First-principles data

DFT (LDA) gives the (11-20) surface of Al2NP (P3m1) (6.9 Å film) a calculated bandgap energy of 1.48 eV.
DFT-r2SCAN predicts that a La dopant on a Th site in ThAu2Al2 (P4/nmm) (25% La-doped) has a lattice parameter a of 4.414 angstrom, a cell length c of 10.41 angstrom, a ⟨dNN⟩ (dopant site, 16-fold coordination) of 3.401 angstrom and a per-atom volume change ΔV/V0 of 0.757 %.
Experiment gives NbC (Fm-3m) a formation enthalpy of -138.1 kJ/mol, or -0.7157 eV/atom (cubic, 298 K). DFT-r2SCAN predicts that rock-salt NbC (Fm-3m) has a formation enthalpy of -0.70 eV per atom.
DFT-PBE predicts that Ti2IrCo2Al(010) (Amm2) (d_slab = 5.6 Å) (remark: doubtful: it includes the strain energy of another functional's geometry) has a surface energy per unit area of 2.30 J m⁻².
DFT-r2SCAN predicts that Ge3Si3N8 (C2) has a lattice parameter a of 9.355 angstrom, a cell length b of 6.632 angstrom and a cell length c of 6.572 angstrom.
DFT-r2SCAN predicts that Sn2CGe (Cm) has a DOS within ~0.4 eV of EF of 0.079 states/eV per atom.
DFT-PBEsol predicts that VNbO4(100) (Imm2) (d_slab = 5.9 Å) has a work function φ of 4.17 eV.
DFT-PBEsol gives the (0001) face of geikielite (MgTiO3) (R-3) (d_slab = 18.5 Å) a surface energy per unit area of 1.11 J m⁻².
DFT-PBE gives a neutral Ir vacancy in KIr4O8 (I4/m) (26-atom cell, from the pure elements) a formation enthalpy of 0.95 eV.
DFT-PBEsol predicts that Ta2Nb3CN4(110) (I4/mmm) (d_slab = 4.4 Å) has a mean NN distance of 2.160 angstrom, a slab thickness between the outermost nuclei of 2.539 angstrom and a min. internuclear distance of 2.143 angstrom.
DFT-r2SCAN gives NaLi3PbO4 (P-1) a volume of 11.1 Å³ per atom.
PBE0@PBE gives rock-salt CaSe(110) (d_slab = 6.2 Å) an IP of 4.97 eV.
DFT (LDA) gives the (111) surface of cubic K2PtBr6 (Fm-3m) (17.3 Å film) a surface energy per unit area of 0.12 J m⁻².
HSE06@PBE gives a film, in (010) orientation, of PbCO3 (~8 Å thick, outermost O replaced by Se) an IP of 5.67 eV.
vdW-DF-C09 predicts that ordered Ba0.5Sr0.5Zr0.5Ti0.5O3 (Pmm2) (remark: doubtful: the cell and its end members may not have kept one structure) has a mixing energy relative to Ba2ZrTiO6 and Sr2ZrTiO6 in the P4mm structure of 3.263 meV per atom.
DFT-r2SCAN predicts that an atomically thin sheet of Nb2W3S5Se5 (Cm) (1-layer slab) (remark: doubtful: it includes the strain energy of another functional's geometry) has a formation enthalpy of -0.88 eV per atom.
DFT-r2SCAN predicts that a neutral Ag-on-Au antisite in AgAuO (Cmme) (24-atom cell, from the pure elements) has a formation enthalpy of -0.10 eV.
HSE06+D3(BJ) predicts that SnGeSiN4(010) (P2_1/m) (d_slab = 7.8 Å) has an IP of 6.29 eV.
As measured, GaPO4 (P3121) has an electronic permittivity of 2.57 (optical) and a refractive index of 1.603 (quartz type, at 589 nm). DFT-PBEsol predicts that alpha-GaPO4 (P3121) has a one-third of the trace of the high-frequency dielectric tensor of 2.730, a mean long-wavelength refractive index of 1.652 and an optical birefringence (extraordinary minus ordinary) of 0.020.
DFT (LDA) gives KLaTi2O6(100) (I-42m) (d_slab = 5.5 Å) an EA of 2.31 eV.
PW91 gives wurtzite MgTe(11-20) (d_slab = 6.8 Å) a surface energy per unit area of 0.34 J m⁻².
PBE+D3(BJ) gives ordered Sn0.5Si0.5O2(010) (Cmmm) (d_slab = 9.8 Å) (remark: doubtful: it includes the strain energy of another functional's geometry) a surface energy per unit area of 1.61 J m⁻².
DFT-PBEsol predicts that NbMnP(010) (Pnma) (d_slab = 7.1 Å) has a surface energy per unit area of 2.90 J m⁻².
HSE06@PBE gives an atomically thin sheet of Bi3SbTe6 (Pm) (thickness of 3 layers) (remark: doubtful) an EA of 4.31 eV.
DFT-PBEsol gives ordered Mg0.5Zn0.5O (Pmn2_1) a formation enthalpy of -2.10 eV per atom.
vdW-DF-cx predicts that IrCu(11-20) (R-3m) (d_slab = 4.0 Å) has a work function φ of 4.39 eV.
PBE+D3(BJ) predicts that AlVSe2Te2 (Pm) has a DOS within ~0.2 eV of EF of 0.518 states/eV per atom, a spin polarisation near the Fermi level of 34.06 % and a maximum local spin moment of 1.101 μ_B.
DFT-PBEsol predicts that Ti4AgCu(110) (P4/mmm) (d_slab = 4.1 Å) has a work function φ of 3.94 eV.
Experimentally, InAs (F-43m) has an ionisation energy of 5.31 eV (photothreshold). DFT-r2SCAN gives 2H-InAs(10-10) (d_slab = 15.1 Å) an IP of 5.11 eV.
DFT-PBEsol gives AgCuAl2 (P4mm) a lattice parameter a of 2.800 angstrom, a cell length c of 7.578 angstrom, a mass per unit volume of 6.298 g/cm3, a mean NN distance of 2.663 angstrom and a min. internuclear distance of 2.550 angstrom.
DFT-r2SCAN predicts that Si6C5Ge (Pmm2) has a DOS within ~0.4 eV of EF of 0.074 states/eV per atom.
DFT-PBEsol gives ordered PbS0.8Se0.2(11-20) (R-3m) (d_slab = 4.2 Å) an IP of 4.83 eV.